L21 Co$_2$MnTi(110) surface, 4.1 Å film / PBE (remark: doubtful) / electronic DOS in a window of about ±0.2 eV centered on the Fermi energy 0.944 states/eV per atom / spin polarisation in the vicinity of the Fermi level -16.51 % / maximum atom-resolved spin moment 3.211 Bohr magnetons
monoclinic GeO$_4$Ti(001) surface (space group P2$_1$/c, monoclinic), 4.9 Å film / PBEsol / E$_{vac}$ − E$_{CBM}$ 4.70 eV
orthorhombic ordered ScTa$_{0.5}$Nb$_{0.5}$O$_4$(001) surface (space group Immm, orthorhombic), 10.3 Å film / PBEsol / E$_{vac}$ − E$_{VBM}$ 7.07 eV
MgZnO2 (space group P-4m2), Ag substituting for Mg, 1 in 8 / PBE / total magnetic moment per cell 0.999 Bohr magnetons / maximum atom-resolved spin moment 0.301 Bohr magnetons
tetragonal As$_2$EuFe$_2$ (space group I4/mmm, tetragonal) / PET-OMat-S (machine-learned potential) / mean atomic volume 17.1 Å³/atom [observed: volume 18.50 Å³/atom (diffraction)]
Ga6As3PN2 (space group P1) / PET-OMat-S (machine-learned potential) / B$_0$ 85 GPa
rhombohedral N$_2$Zr$_3$(0001) surface (space group R$\bar{3}$c, rhombohedral), 7.9 Å film / LDA / work function 4.74 eV
NaCl-type BaO(001) surface, 8.4 Å film / r2SCAN / surface energy γ 0.44 J/m2
quartz (O$_2$Si) (space group P3$_1$21, trigonal), (0001) facet, 9.2 Å film / PBE / E$_{vac}$ − E$_{CBM}$ 4.77 eV [observed: O2Si (amorphous): electron affinity 0.9 eV (298 K)]
monoclinic ordered Sn$_{0.25}$Ge$_{0.375}$Si$_{0.375}$ (space group Pm, monoclinic), neutral germanium vacancy (V$_{Ge}$) (next to 2 Ge and 2 Si), 32-atom cell, from the pure elements / r2SCAN (remark: doubtful) / E$_{form}$ 1.44 eV
MnP-type CrP(100) surface (space group Pnma, orthorhombic), 7.9 Å film / PBE (remark: doubtful) / work function 4.89 eV
BN, sheet / r²SCAN+rVV10 / E$_{vac}$ − E$_{CBM}$ 0.86 eV
Hf3ZrC4 (space group Pm-3m) / SevenNet-l3i5 (machine-learned potential) / B$_0$ 237 GPa
monoclinic SSeSn (space group C2/m, monoclinic), freestanding sheet, 3 layers / PBE+D3 / E$_{vac}$ − E$_{CBM}$ 5.26 eV
hexagonal AlMnNi(11$\bar{2}$0) surface (space group P6$_3$/mmc, hexagonal), 8.3 Å film / LDA / magnetic moment per atom 1.09 μB/atom
Hf2Zr3N5 (space group C2/m) / r2SCAN / electronic DOS in a window of about ±0.4 eV centered on the Fermi energy 0.319 states/eV per atom
trigonal ordered W$_{0.5}$Mo$_{0.5}$S$_{1.5}$Se$_{0.5}$ (space group P3m1, trigonal), rhenium on the molybdenum site (Re$_{Mo}$), 1 in 4 / PBE+D3(BJ) / cell parameter a 3.165 Å / c lattice constant 12.26 Å / mean dopant–neighbour distance over the 6 closest atoms 2.457 Å / ΔV/V (per-atom volumes) -1.097 %
orthorhombic La$_3$Sc (space group Imm2, orthorhombic) / PBEsol / cell parameter a 3.588 Å / cell length b 11.55 Å / c lattice constant 6.106 Å / theoretical density 6.058 g/cm^3 / mean nearest-neighbour (NN) spacing 3.468 Å / smallest interatomic separation 3.451 Å
trigonal Co$_2$NiPt (space group P3m1, trigonal), iron on the platinum site (Fe$_{Pt}$), 11.1% Fe / PBEsol / electronic DOS in a window of about ±0.4 eV centered on the Fermi energy 0.980 states/eV per atom / spin polarisation in the vicinity of the Fermi level -55.51 % / total magnetic moment per cell 40.78 Bohr magnetons / maximum atom-resolved spin moment 2.592 Bohr magnetons
monoclinic Cl$_5$Pa (space group C2/c, monoclinic), neutral chlorine vacancy (V$_{Cl}$) (site 1 of 3), 36-atom cell / rVV10 / total magnetic moment per cell 1 Bohr magnetons / maximum atom-resolved spin moment 0.208 Bohr magnetons
orthorhombic ordered W$_{0.5}$Mo$_{0.5}$Se$_2$ (space group Pmma, orthorhombic), sulfur on the selenium site (S$_{Se}$) (next to 2 Mo and 1 W), 1 in 16 / MACE-MPA-0+D3(BJ) (machine-learned potential) / energy of substitution -0.38 eV
C54 Si$_2$Ti(001) surface (space group Fddd, orthorhombic), 12.7 Å film / vdW-DF-cx / electronic DOS in a window of about ±0.2 eV centered on the Fermi energy 0.566 states/eV per atom
monoclinic O$_3$W (space group P2$_1$/c, monoclinic) / PBEsol (remark: doubtful) / cell parameter a 5.363 Å / cell length b 5.313 Å
HfTiSi2 (space group Pmn21), (100) surface, 5.5 Å film / PBE / electronic DOS in a window of about ±0.2 eV centered on the Fermi energy 0.491 states/eV per atom
GaSe (space group P-6m2), sheet, 1 layer / PBE+D3(BJ) / mean nearest-neighbour (NN) spacing 2.469 Å / geometric thickness (center to center of the outermost atoms) 4.834 Å / cell parameter a 3.777 Å
orthorhombic AsGaIn$_2$P$_2$ (space group Imm2, orthorhombic) / PBE / mean atomic volume 25.5 Å³/atom
monoclinic LiSbSe$_2$(010) surface (space group Cm, monoclinic), 11.2 Å film / PBEsol / E$_{vac}$ − E$_{CBM}$ 4.49 eV
Mn4Fe8CoNi3 (space group I4mm) / SevenNet-l3i5 (machine-learned potential) / mean atomic volume 11.2 Å³/atom
tetragonal HfN$_3$Ti$_2$ (space group I4/mmm, tetragonal), neutral titanium vacancy (V$_{Ti}$), 30-atom cell, from the pure elements / PBE (remark: doubtful: it includes the strain energy of another functional's geometry) / E$_{form}$ 2.45 eV
trigonal AgCo$_2$ (space group P$\bar{3}$m1, trigonal), gold on the cobalt site (Au$_{Co}$), 25% Au / r2SCAN / electronic DOS in a window of about ±0.4 eV centered on the Fermi energy 0.736 states/eV per atom / spin polarisation in the vicinity of the Fermi level -65.77 % / total magnetic moment per cell 5.755 Bohr magnetons / maximum atom-resolved spin moment 2.137 Bohr magnetons
tetragonal AlCu(110) surface (space group P4/mmm, tetragonal), 8.2 Å film / PBE / surface energy γ 1.10 J/m2
Cl$_2$Cu$_2$P$_2$W, freestanding sheet / r2SCAN / cell parameter a 7.375 Å / cell length b 8.135 Å / geometric thickness (center to center of the outermost atoms) 2.762 Å